Computed values

[r2SCAN] VSi₂C₃ in Cmc2₁, orthorhombic, Cmc21 order with 44% unlike pairs: volume = 10.8 A^3/atom
[PET-OMAD-S (machine-learned potential)] Ba₂LiIn₇ in P4̄m2, tetragonal: volume = 28.5 A^3/atom
[r2SCAN+rVV10] C₆HBr₂N₃O₆ in C2, monoclinic: volume = 13.6 A^3/atom; vs experiment: volume 14.61 Å³/atom (296 K, diffraction)
[r2SCAN] LiVTe₂ in P6₃/mmc, hexagonal: volume = 21.7 A^3/atom
[r2SCAN] ZrMoCN in P3m1, trigonal: volume = 11.6 A^3/atom
[SevenNet-0 (machine-learned potential)] Mo₇Co in R3̄m, rhombohedral (remark: not the ground state): volume = 15.4 A^3/atom
[r2SCAN] Hf₂Zr₂C₂SeS in P3m1, trigonal, P3m1 order with 5% unlike pairs: volume = 15.7 A^3/atom
[PBEsol] Au2Ni2In2BiSb in Pm: volume = 20.1 A^3/atom
[PBEsol] La2Pd4GaAl3 in P-4m2: volume = 19.2 A^3/atom
[GFN1-xTB (tight binding)] CaGa₄O₇ in C2/c, monoclinic, +1% uniaxial strain along [010]: volume = 13.3 A^3/atom; vs experiment: unstrained CaGa4O7 (C2/c): volume 13.36 Å³/atom (diffraction)
[MACE-MPA-0 (machine-learned potential)] CdMoF₆ in R3̄, rhombohedral (remark: doubtful: it relaxed to a cell whose proportions differ from the given one's by over 8%): volume = 18.8 A^3/atom
[r2SCAN] Y7LuC3N in R3m: volume = 22.2 A^3/atom
[rev-vdW-DF2] BaSrZrTiO₆ in F4̄3m, cubic, +4.5% uniaxial strain along [001]: volume = 14.0 A^3/atom
[PBEsol] In₃Al₅As₃Sb₅ in R3m, rhombohedral: volume = 28.7 A^3/atom
[HSE06] Ga₂Al₅P₄As₃ in R3m, rhombohedral, +0.5% biaxial strain in the (10-10) plane: volume = 21.6 A^3/atom
[PBEsol] C15 ScAl₂ in Fd3̄m, cubic: volume = 17.8 A^3/atom
[vdW-DF2] TiZr₃S₆Se₂ in R3̄m, rhombohedral: volume = 25.2 A^3/atom
[optPBE-vdW] Co3Ga2 in P4/mmm: volume = 11.9 A^3/atom
[r2SCAN+rVV10] HfCuGe in P6₃/mmc, hexagonal: volume = 15.7 A^3/atom
[PBEsol] Ni₂RhAl₄ in R3̄m, rhombohedral: volume = 13.4 A^3/atom
[PET-MAD-S 1.6 (machine-learned potential)] NaCl-type InP: volume = 20.7 A^3/atom; vs experiment: InP (F-43m): volume 25.03 Å³/atom (diffraction)
[LDA] CaAgZnSi₂ in I4̄m2, tetragonal: volume = 17.4 A^3/atom
[PET-MAD-S 1.6 (machine-learned potential)] LuNiIn₂ in Cmcm, orthorhombic, -1.2% biaxial strain in the (001) plane: volume = 19.4 A^3/atom
[PBEsol] Y₃MnAl₃Ga₂ in P6̄2m, hexagonal: volume = 19.4 A^3/atom
[PBEsol] Mn2Ru5RhGa4 in Cm (remark: not the ground state): volume = 13.1 A^3/atom
[r2SCAN] TbCuC₂ in Amm2, orthorhombic: volume = 12.6 A^3/atom
[BEEF-vdW] MgCoMn2B in P4/mmm: volume = 12.6 A^3/atom
[PBEsol] Ta4SnC2Se in P-6m2: volume = 14.9 A^3/atom
[GFN1-xTB (tight binding)] HfPd₇ in Fm3̄m, cubic, at 3 GPa: volume = 16.4 A^3/atom
[r2SCAN] Na₂ZrSO₆ in R3̄, rhombohedral: volume = 10.2 A^3/atom
[LC-ωPBE] RbTlAu₂I₄ in I222, orthorhombic: volume = 40.9 A^3/atom
[PBEsol] Sn2Si4GeC in Pm, at 1.5 GPa: volume = 20.4 A^3/atom